DFT results

| compound | space group | theory | unoccupied 4f state energy measured from the Fermi energy [eV] | rare-earth valence (Hubbard-I) |
|---|---|---|---|---|
| Sm2Bi | No. 189 | the Hubbard-I limit (on PBEsol, with multiplets scaled to measurement) | 0.40 | 3 |
| SmCd2Ga2 | No. 51 | the Hubbard-I limit (on PBEsol, with multiplets scaled to measurement) | 0.83 | 3 |
| SmAu2In | Fm-3m | the Hubbard-I limit (on PBEsol, with multiplets scaled to measurement) | 1.08 | 3 |
| SmZn2Al2 | No. 139 | the Hubbard-I limit (on PBEsol, with multiplets scaled to measurement) | 1.16 | 3 |